MoTaAs₃ [C2/m] (uniaxial strain ε = -0.5% along [100]) was studied in PET-MAD-S 1.6 (machine-learned potential), where its V/N equals 18.5 Å3/atom.

AgCrTe2 [P-3m1] was studied in vdW-DF-cx, where its net magnetization equals 0.77 μB per atom.

Na₂MgSn [P6₃/mmc] (uniaxial strain ε = +1% along [0001]) was studied in PBEsol (remark: without LO-TO splitting), where its highest-frequency Γ mode without LO–TO splitting equals 210 cm-1.

Within PBEsol, SiO₂ [P6₂22] (biaxial ε∥ = +3%, (0001) plane) is found to have a lattice strain perpendicular to the (0001) planes of -3.718 %.

SrMnSi₂ [I4/mmm] was studied in PBE, where its V/N equals 21.3 Å3/atom.

Within PBEsol, RhCo [R-3m] is found to have a lattice constant a of 2.613 Å, a lattice parameter c of 12.52 Å, a ρ_calc of 10.89 g cm⁻³, an average distance from each atom to its closest neighbor of 2.575 Å, a minimum distance from Rh to its nearest neighbors of 2.575 Å and a longest Rh bond length in the first coordination shell of 2.613 Å.

AgIn [P2/m] was studied in PBEsol, where its V/N equals 19.8 Å3/atom.

Within PBEsol, Na₂BiNbO₆ [R3] is found to have an elastic constant C33 of 181.5 GPa, an elastic constant C44 of 66.51 GPa, a ν_VRH of 0.274, a vL (polycrystal) of 6.037 km s⁻¹, a transverse acoustic velocity vT in polycrystalline form of 3.367 km s⁻¹ and an elastic Debye temperature θD of 481.1 K.

scheelite-type AgReO₄ (biaxial ε∥ = +2.4%, (100) plane) was studied in HSE06@PBE, where its theoretical Eg^dir equals 3.994 eV.

Within RPBE, PtNiSi₂ [Pmc2₁] (biaxial ε∥ = +2.4%, (010) plane) (remark: doubtful: the average over energy may be far from the value at the Fermi level itself, and can even change the other way) is found to have a near-Fermi-level density of states (DOS, window half-width ≈ 0.4 eV) of 0.278 states/eV per atom.

CaFCl [P6₃/mmc] (uniaxial strain ε = +0.75% along [11̄00]) was studied in PBE, where its V/N equals 18.7 Å3/atom. As measured, unstrained CaFCl (P4/nmm) has a volume of 17.23 Å³/atom (diffraction).

Within HSE06, AgAuTe [Cmcm] (remark: doubtful: the step to a band edge, which was taken from another method's bands, may not hold here) is found to have a theoretical band gap of 0.00 eV.

Gd₅Au₉Zn₃Si₄ [P6̄] was studied in PBE+U, where its lattice constant a equals 10.48 Å and its lattice parameter c equals 4.328 Å.

CsGeI₂Br [Pmmm] (biaxial ε∥ = -1.6%, (001) plane) was studied in PBEsol, where its V/N equals 36.8 Å3/atom.

Within HSE06@PBE, ordered W₀.₇₅Mo₀.₂₅S₀.₅Se₁.₅ [P3m1] (biaxial ε∥ = -1.6%, (0001) plane) is found to have a theoretical Eg^dir of 1.529 eV.

ordered Cd₀.₂₅Zn₀.₇₅S₀.₂₅Se₀.₇₅ [R3m] (uniaxial strain ε = +2% along [11̄00]) was studied in PBE0@PBE, where its theoretical band gap equals 2.73 eV.

Within PBEsol, 4H-ZnS [P63mc] is found to have a V/N of 19.2 Å3/atom. When ZnS (P63mc) is measured, the volume is 19.81 Å³/atom (4-layer polytype, diffraction).

Within PET-OMat-S (machine-learned potential), IrCuAl₂ [P4mm] is found to have a V/N of 14.1 Å3/atom.

Within PBE, fcc Ir [Fm-3m] is found to have a near-Fermi-level density of states (DOS, window half-width ≈ 0.2 eV) of 0.983 states/eV per atom, an average vF of 7.419 10⁵ m/s, a Drude plasma energy ħω_p averaged over directions of 10.37 eV and a directionally averaged resistivity–mean free path product of 3.752 10⁻¹⁶ Ω m². Measurements on Ir (Fm-3m) find a product of resistivity and mean free path of 3.8 10⁻¹⁶ Ω m² (film, 295 K, by Fuchs' model, Fuchs-Sondheimer fit of resistivity against thickness).

Within SevenNet-l3i5 (machine-learned potential), Pb2FeI6 [Fm-3m] (remark: without LO-TO splitting) is found to have a highest-frequency Γ mode without LO–TO splitting of 185 cm-1.

Within MACE-MPA-0 (machine-learned potential), SbSi₂TaO₈ [I4̄m2] is found to have a ΔEf of -2.51 eV atom⁻¹.

Within PBEsol, ZrSiC₂ [P3m1] is found to have an effective mass of electrons of 0.65 m0.

Within r2SCAN, PdNiAuZn [F4̄3m] is found to have an average vF of 5.245 10⁵ m/s.

ordered NbAs₀.₅P₀.₅ [Pc] was studied in B3LYP, where its theoretical band gap equals 0.00 eV.